Simulation summary

According to DFT-r2SCAN, monoclinic ZrTi₂VO₈ (space group #8) has a volume of 13 Å^3/atom.
According to DFT-PBEsol, B2 NiAl (space group Pm-3m) (+1.6% biaxial strain in the (110) plane) has a volume of 12 Å^3/atom. Experiment gives unstrained NiAl (Pm-3m) a volume of 11.96 Å³/atom (diffraction).
According to PET-OMat-S (machine-learned potential), monoclinic HfTiV₂Si₄ (space group #6) has a volume of 15 Å^3/atom.
At the PET-OMAD-S (machine-learned potential) level, cubic Ag₂HgSn (space group #216) shows a volume of 20 Å^3/atom.
At the DFT-PBEsol level, cubic YHg (space group #221) ((001)-plane biaxial strain: -2%) shows a volume of 24 Å^3/atom. In the lab, unstrained YHg (Pm-3m) shows a volume of 24.96 Å³/atom (diffraction).
According to MACE-MPA-0 (machine-learned potential), rhombohedral HfZr₂NbO₈ (space group #166) has a volume of 11 Å^3/atom.
According to DFT-r2SCAN, cubic ZrZn₃ (space group #225) has a volume of 16 Å^3/atom.
At the DFT-PBE level, TaMnCoAl (space group F-43m) (+1.5% uniaxial strain along [110]) shows a volume of 13 Å^3/atom.
According to optB88-vdW, hexagonal close-packed Re (under an applied pressure of 10 GPa) has a volume of 15 Å^3/atom. When Re (P63/mmc) at ambient pressure is measured, the volume is 14.71 Å³/atom (diffraction).
According to DFT-PBE, ZrTiO4 (space group I-4m2) has a volume of 13 Å^3/atom.
According to DFT-PBEsol, trigonal CsTlCl₂ (space group #164) has a volume of 36 Å^3/atom.
At the DFT-PBE level, tetragonal La₃FeAl₂O₉ (space group #123) shows a volume of 11 Å^3/atom.